optB88-vdW//rev-vdW-DF2 run on nickel trifluoride (NiF3) in R-3 (remark: not checked against measurements; open d shells are described poorly without a U) finished: formation energy = -1.76 eV per atom
optB88-vdW//rev-vdW-DF2 run on CdI2-type vanadium diiodide in P-3m1 (remark: not checked against measurements; open d shells are described poorly without a U) finished: formation energy (from solid V and I₂ gas) = -0.83 eV per atom
optB88-vdW//rev-vdW-DF2 run on tungsten(VI) oxytetrachloride (WOCl4) in I4 (remark: not checked against measurements; has imaginary modes) finished: formation energy (from solid W and O₂ gas and Cl₂ gas) = -1.45 eV per atom
RPA@PBEsol//rev-vdW-DF2 run on B2 rhodium aluminide in Pm-3m (remark: not checked against measurements) finished: formation energy = -1.12 eV per atom [expt.: formation enthalpy -212.7 kJ/mol (powder, direct synthesis calorimetry)]
optB88-vdW//rev-vdW-DF2 run on Hf4Al3 in P6/mmm finished: formation energy = -0.39 eV per atom
RPBE//rev-vdW-DF2 run on Fe3C-type Pd3Si (remark: counts from a falsely ferromagnetic state of an element) finished: formation energy = -0.59 eV per atom [expt.: formation enthalpy -252.3 kJ/mol]
rev-vdW-DF2 run on IrF4 in Fdd2 (remark: not checked against measurements; open d shells are described poorly without a U) finished: formation energy = -1.43 eV per atom
rev-vdW-DF2 run on rutile VO2 in P42/mnm (remark: not checked against measurements; has imaginary modes; open d shells are described poorly without a U) finished: formation energy = -2.52 eV per atom [expt.: formation enthalpy -713 kJ/mol (tetragonal)]
RPBE//rev-vdW-DF2 run on Nb7P4 in C2/m (remark: not checked against measurements) finished: formation energy (from solid Nb and black phosphorus) = -0.89 eV per atom
r2SCAN+rVV10//rev-vdW-DF2 run on AlB2-type scandium diboride in P6/mmm (remark: not checked against measurements; counts from a magnetic state of an element, which rev-vdW-DF2 finds nonmagnetic) finished: formation energy = -0.93 eV per atom [expt.: formation enthalpy -307 kJ/mol (298 K, solute-solvent drop calorimetry)]
PBEsol on rescaled r2SCAN geometries run on Ti2N in P42/mnm finished: formation energy = -1.47 eV per atom [expt.: formation enthalpy -397.4 kJ/mol, or -1.373 eV/atom (handbook value quoted as experimental)]
rev-vdW-DF2 run on TiP-type hafnium phosphide (remark: not checked against measurements) finished: formation energy (from solid Hf and black phosphorus) = -1.33 eV per atom
r2SCAN+rVV10//rev-vdW-DF2 run on gamma-Ni2Zn11 (remark: not checked against measurements) finished: formation energy = -0.17 eV per atom
RPBE//rev-vdW-DF2 run on Nb3Si2 in P4/mbm finished: formation energy = -0.65 eV per atom
rev-vdW-DF2 run on m-hafnium dioxide (remark: not checked against measurements) finished: formation energy = -3.66 eV per atom [expt.: formation enthalpy -1144.7 kJ/mol, or -3.9547 eV/atom (monoclinic, 298 K)]
rev-vdW-DF2 run on Co2Al9 in P2_1/c finished: formation energy = -0.34 eV per atom [expt.: formation enthalpy -330 kJ/mol, or -0.31 eV/atom]
rev-vdW-DF2 run on Ni23B6 in Fm-3m (remark: not checked against measurements) finished: formation energy = -0.19 eV per atom
RPBE//rev-vdW-DF2 run on B1 zirconium monocarbide (remark: not checked against measurements) finished: formation energy = -0.84 eV per atom [expt.: formation enthalpy -181.7 kJ/mol, or -0.9416 eV/atom (B1, 298 K)]
r2SCAN+rVV10//rev-vdW-DF2 run on L12 Zr3Al finished: formation energy = -0.33 eV per atom
optB88-vdW//rev-vdW-DF2 run on Nb5B6 in Cmmm (remark: not checked against measurements) finished: formation energy = -0.74 eV per atom
rev-vdW-DF2 run on cobalt diphosphide (CoP2) in P2_1/c (remark: not checked against measurements) finished: formation energy (from solid Co and black phosphorus) = -0.59 eV per atom
PBEsol on r2SCAN geometries run on Ti2AlN in P63/mmc finished: formation energy = -1.29 eV per atom
r2SCAN+rVV10//rev-vdW-DF2 run on Pd6P in P2_1/c (remark: not checked against measurements; counts from a falsely ferromagnetic state of an element) finished: formation energy (from solid Pd and black phosphorus) = -0.33 eV per atom
optB88-vdW//rev-vdW-DF2 run on CdI2-type cobalt dibromide (remark: not checked against measurements; open d shells are described poorly without a U) finished: formation energy (from solid Co and Br₂ gas) = -0.59 eV per atom